Simulation summary

Crystal  Space group  System  experiment  Functional  Remark  Cell volume per atom [A^3/atom]
AgIn₂ intermetallic  I4/mmm  initial symmetry I4/mmm  AgIn2 (I4/mcm): volume 22.17 Å³/atom (diffraction)  PBE  -  23.2
2H-WS2  P63/mmc  -  volume 17.68 Å³/atom (diffraction)  GFN1-xTB (tight binding)  doubtful: it relaxed to a cell whose proportions differ from the given one's by over 8%  17.1
calcium cobalt niobium oxide (CaCoNbO₅)  C2/c  -  -  PBE+U  -  13.4
LN-type ZnSnO₃  -  -  -  PBEsol  -  11.3
gallium arsenide (GaAs)  -  -  volume 22.59 Å³/atom (diffraction)  PBE  -  24.0
platinum aluminum oxide (Pt₂AlO₄)  Fd3̄m  -  -  PBE  -  11.9
sillimanite (Al₂SiO₅)  Pnma  biaxially strained by -3% in the (100) plane  unstrained Al2SiO5 (Pnma): volume 10.35 Å³/atom (diffraction)  SevenNet-0 (machine-learned potential)  -  10.4
Sc3C2I  P-3m1  -  -  r²SCAN  -  17.1